monoclinic CaSn2O5 (space group No. 15)
functional: DFT-HSE06
theoretical band gap: 3.3 eV

cubic AgBC4N4 (space group No. 215), under uniaxial strain of -3% in the [001] direction
functional: HSE06+BSE
binding energy of the lowest direct exciton: 1.815 eV
energy of the lowest bright exciton: 4.176 eV
refractive index at 589 nm with excitons: 1.681

rhombohedral KMg4Sb3 (space group No. 166), (0001)-plane biaxial strain: +3%
functional: optB88-vdW
theoretical smallest direct gap: 0.503 eV

orthorhombic SrCaCu4Si4 (space group No. 65)
functional: PET-OMAD-S (machine-learned potential)
volume: 16 Å³/atom

Na2HgSe2 (space group I4/mmm), -1.6% biaxial strain in the (001) plane
functional: DFT-r2SCAN
volume: 29 Å³/atom

CsPbGaCl6 (space group P312), on the lattice of CsPbInCl6
functional: DFT-HSE06
theoretical smallest direct gap: 4.864 eV

cubic BaFeO3 (space group No. 221)
functional: PBEsol+DMFT
largest lasting moment of a d shell in the paramagnet: 3.752 μB
largest instantaneous moment of a d shell: 3.914 μB

tetragonal K2TlInCl8 (space group No. 82), pressure: 3 GPa
functional: PET-OMAD-S (machine-learned potential)
volume: 26 Å³/atom

Al2HfO5 (space group C2/c)
functional: DFT-r2SCAN
energy of formation: -3.4 eV/atom

triclinic SbSe2S3F (space group No. 1)
functional: GW (G0W0@r2SCAN)
theoretical smallest direct gap: 1.813 eV

tetragonal MgRh2B2 (space group No. 139), lattice parameters set to MgCo2B2 values
functional: DFT-r2SCAN
phonon-limited resistivity at 300 K: 8 μΩ cm

tetragonal Ni7Al (space group No. 139)
functional: DFT-PBEsol
elastic constant C13: 178.3 GPa
elastic constant C33: 299.2 GPa
elastic constant C44: 143.5 GPa
largest spin moment on one atom: 0.476 μB
Poisson's ratio (Hill average): 0.299
longitudinal speed of sound in a polycrystal: 6.406 km/s

CuAlBr4 (space group I-4)
functional: DFT-r2SCAN
bulk modulus: 11 GPa

rhombohedral MgCdZn2Se4 (space group No. 160)
functional: MACE-MPA-0 (machine-learned potential)
elastic constant C44: 15.67 GPa
Poisson's ratio (Hill average): 0.328
longitudinal speed of sound in a polycrystal: 3.954 km/s
transverse speed of sound in a polycrystal: 2.000 km/s
elastic Debye temperature: 224.8 K

GaAlAsBi (space group P3m1)
functional: SCAN
remark: doubtful: it includes the strain energy of another functional's geometry
energy of formation: -0.2 eV/atom

tetragonal ScTa3Nb4 (space group No. 123)
functional: DFT-r2SCAN
density of states within about 0.2 eV of the Fermi level: 1.432 states/eV per atom

monoclinic ordered Ba0.2Sr0.8O (space group No. 12)
functional: WC
remark: doubtful: it includes the strain energy of another functional's geometry
energy of formation: -2.7 eV/atom

tetragonal KNa2SbO4 (space group No. 121)
functional: HLE17
mean electron mass: 0.71 m_e

tetragonal YAgS2 (space group No. 113)
functional: DFT-PBEsol
bulk modulus: 71 GPa

tetragonal LaPO4 (space group No. 88)
functional: DFT-PBEsol
volume: 12 Å³/atom
observed: LaPO4 (P21/c): volume = 12.79 Å³/atom (diffraction)

trigonal Hg6SSe4Te (space group No. 156), lattice parameters set to Cd6SSe4Te values
functional: DFT-HSE06
theoretical band gap: 0.0 eV

2H-NbSe2 (space group No. 194)
functional: DFT (LDA)
density of states within about 0.2 eV of the Fermi level: 0.938 states/eV per atom

cubic Rb2MgCdF6 (space group No. 225)
functional: DFT-r2SCAN
mean electron mass: 0.55 m_e

low-pressure Mg3BN3, (10-10)-plane biaxial strain: +0.8%
functional: DFT-HSE06
theoretical smallest direct gap: 2.591 eV
energy relative to the unstrained cell: 0.969 meV/atom
mean in-plane stress, positive in tension: 1.562 GPa

trigonal ZrPt3S8 (space group No. 164)
functional: rVV10
energy of formation: -0.8 eV/atom

monoclinic BaAu2SiSe2Te2 (space group No. 5)
functional: DFT-HSE06
volume: 31 Å³/atom

tetragonal HfTiNbAu (space group No. 99)
functional: HSEsol
volume: 18 Å³/atom

hexagonal HgO, under uniaxial strain of +2.4% in the [0001] direction
functional: DFT (LDA)
remark: without LO-TO splitting
top optical phonon: 567 cm-1

TiPdZn2 (space group Pmmn)
functional: DFT-PBEsol
energy of formation: -0.4 eV/atom

rhombohedral MgCd3SSe3 (space group No. 160), (0001)-plane biaxial strain: +2%
functional: DD-RSH-CAM
theoretical smallest direct gap: 2.319 eV

cubic LiBeZrAu (space group No. 216)
functional: DFT-r2SCAN
volume: 15 Å³/atom

LiAgSc2Te4 (space group I-4)
functional: PET-OMAD-S (machine-learned potential)
shear modulus (Hill average): 7.07 GPa
Young's modulus (Hill average): 19.82 GPa
elastic constant C11: 40.60 GPa
elastic constant C12: 30.06 GPa
elastic constant C13: 30.48 GPa
elastic constant C33: 40.29 GPa